[r²SCAN] hexagonal Al5InSr5 in P-6m2, #187: net moment = 0.0 μB per atom
[r²SCAN+rVV10] trigonal As2Mg2Zn in P3m1, #156: net moment = 0.0 μB per atom
[r²SCAN+rVV10] rhombohedral BiInSe3 in R3m, #160: net moment = 0.0 μB per atom
[r²SCAN] triclinic Ca16O32PtSi7 in P1, #1: net moment = 0.0 μB per atom
[r²SCAN] monoclinic BaLaN4 in C2, #5: net moment = 0.0 μB per atom
[r²SCAN] La2Cu4Ge3As in P4mm: net moment = 0.0 μB per atom
[PBEsol] Sc3Ga in P63/mmc (remark: the magnetic order is undecided): net moment = 0.3 μB per atom
[r²SCAN] hexagonal Er2Sn4Zr3 in P6_3/mcm, #193 (remark: 4f moments left out): net moment = 0.0 μB per atom
[PBEsol] Hf24MnSi15 in Imm2 (remark: the magnetic order is undecided): net moment = 0.0 μB per atom
[r²SCAN] rhombohedral Al3Sc4Zn in R-3m, #166: net moment = 0.0 μB per atom
[r²SCAN] hexagonal Cu9GdMg2 in P6_3/mmc, #194 (remark: the magnetic order is undecided): net moment = 0.0 μB per atom [expt.: saturation moment per atom 0.5833 μB (single crystal, in a saturating field, magnetisation isotherm)]
[r²SCAN] orthorhombic AuBaIn2 in Cmcm, #63: net moment = 0.0 μB per atom